Computed values

## AgSe (space group F-43m)
r²SCAN results
N(E) within ~0.4 eV of EF: 0.815 states/eV per atom

## 4H-SnSe2, 2D slab, N = 2 layers
LDA results
E_vac − E_CBM: 5.68 eV
lab value: SnSe2 (P-3m1): electron affinity 5.18 eV (n-type)

## zinc-blende GaAs (space group F-43m), (110) surface, 4.0 Å film
r²SCAN results
E_vac − E_CBM: 3.62 eV
lab value: electron affinity 4 eV (zinc blende, single crystal, (110) face, cleaved in UHV)

## zinc-blende GaN (space group F-43m)
GGA-PBEsol results
mean atomic volume: 11.4 Å3/atom
lab value: GaN (P63mc): volume 11.52 Å³/atom (diffraction)

## diamond-cubic Ge (space group Fd-3m), (001) surface, 4.3 Å film, hydrogen-capped
LDA results
theoretical Eg (direct): 2.201 eV

## LaFe2Si2 (100) surface (space group I4/mmm), 6.1 Å thick film
GGA-PBE results
remark: doubtful
theoretical VBM–CBM gap: 0.00 eV

## wurtzite MgTe (space group P63mc), (10-10) surface, 4.0 Å film
LDA results
remark: doubtful: it includes the strain energy of another functional's geometry
surface energy per unit area: 0.38 J/m^2

## monoclinic Bi2Pd (110) surface, 8.2 Å thick film
GGA-PBE results
theoretical VBM–CBM gap: 0.00 eV
lab value: bulk Bi2Pd (C2/m): band gap 0 eV (a metal, no gap)

## ordered W0.5Mo0.5Se1.75Te0.25 (space group Pm)
MACE-MPA-0+D3(BJ) (machine-learned potential) results
remark: without LO-TO splitting
highest phonon wavenumber at q = 0 (without LO–TO splitting): 312 cm^-1

## ordered Sn0.5Ge0.25Si0.25O2 (space group Cmm2), Nb atom occupying a Sn lattice site (site 2 of 2), on 1 of 8 sublattice sites
r²SCAN results
total magnetization of the cell: 1 μ_B
largest local spin magnetic moment μ_spin: 0.451 μ_B

## ordered Cd0.5Hg0.5S (11-20) surface (space group P3m1), 8.3 Å thick film
rev-vdW-DF2 results
surface energy per unit area: 0.37 J/m^2

## SnGeSi4O12 (space group C2)
MACE-MPA-0+D3(BJ) (machine-learned potential) results
formation energy per atom: -2.55 eV per atom

## PbSnO2Cl2 (space group Pc), 2D slab, 1 ML
rev-vdW-DF2 results
formation energy per atom: -1.31 eV per atom

## NbAsO5 (space group P4/nmm), Mo atom occupying an As lattice site, on 1 of 4 sublattice sites
HSE results
theoretical largest energy gap near the Fermi level: 3.146 eV
theoretical energy gap between occupied and unoccupied states: 0.636 eV
total magnetization of the cell: 0.999 μ_B
largest local spin magnetic moment μ_spin: 0.599 μ_B

## Al4P2AsSb (space group R3m), Se substituting for Sb, 1 in 4
r2SCAN+D3(BJ)-ATM results
substitution energy E_sub: -0.70 eV

## wurtzite AlP
HSE06@PBE results
theoretical Eg (direct): 3.213 eV
lab value: AlP (F-43m): smallest direct gap 3.6 eV (298 K)

## w-BN (space group P63mc), C substituting for N, 1 in 18
r2SCAN+D4 results
theoretical largest energy gap near the Fermi level: 5.210 eV
theoretical energy gap between occupied and unoccupied states: 0.000 eV
lab value: undoped BN (phase not stated): band gap 6.0 eV

## HfMoSi (space group Pnma)
GGA-PBEsol results
a-axis length: 6.909 Å
b: 3.461 Å
c: 8.140 Å
calculated density: 10.32 g cm⁻³
mean distance to the closest neighbouring atom: 2.569 Å
shortest nearest-neighbor distance: 2.497 Å

## Ti2CoNiSi2 (space group Pmn2_1)
GGA-PBE results
mean atomic volume: 13.1 Å3/atom

## NiCu (110) surface (space group Pm-3m), 4.0 Å thick film
GGA-PBE results
theoretical VBM–CBM gap: 0.00 eV

## ordered AlAs0.5P0.5 (11-20) surface (space group P3m1), 11.9 Å thick film
GGA-PBEsol results
E_vac − E_CBM: 3.98 eV

## InGaAlAs3 (11-20) surface (space group P3m1), 4.1 Å thick film
revPBE results
E_vac − E_CBM: 3.28 eV

## Sn3S2Se4 (space group Cm), sheet, 2 layers
PBE+D3(BJ) results
remark: doubtful
ionisation energy: 5.85 eV

## MgSc7 (space group P-6m2)
r2SCAN+rVV10 results
remark: doubtful
N(E) within ~0.4 eV of EF: 1.668 states/eV per atom

## ilmenite-type LiNbO3 (space group R-3), (11-20) surface, 10.4 Å film
HSE06@PBE results
ionisation energy: 8.28 eV

## NiCu2Al (space group P2/m), Au substituting for Cu (next to 2 Al, 6 Cu and 4 Ni), under +3.6% of biaxial strain in the (010) plane (on the ordered crystal's own axes), 6.25% Au
GGA-PBEsol results
a-axis length: 4.321 Å
b: 2.631 Å
c: 4.450 Å
⟨d⟩ from the doped site to its 12 NNs: 2.647 Å
volume change per atom: 0.881 %

## TiNb3Ru6Al2 (space group P-3m1)
PET-OMat-S (machine-learned potential) results
isotropic shear modulus μ (Hill approximation): 101.6 GPa
E_Hill: 263.6 GPa
C11: 351.5 GPa
C12: 148.0 GPa
C13: 150.4 GPa
C33: 348.9 GPa

## ordered W0.5Mo0.5SSe (space group Cm), 2D slab, N = 2 layers
PBE+D3(BJ) results
remark: doubtful
E_vac − E_CBM: 3.99 eV

## TiTaNbC3 (space group P3m1)
MS2 results
N(E) within ~0.4 eV of EF: 0.319 states/eV per atom

## Mn2Al5 (space group P4/mbm)
SevenNet-0 (machine-learned potential) results
formation energy per atom: -0.25 eV per atom

## Ag6InSn (space group P4/mmm)
r2SCAN+D3(BJ) results
remark: doubtful
N(E) within ~0.4 eV of EF: 0.298 states/eV per atom

## YSc4N5 (space group Immm)
LDA results
theoretical VBM–CBM gap: 0.00 eV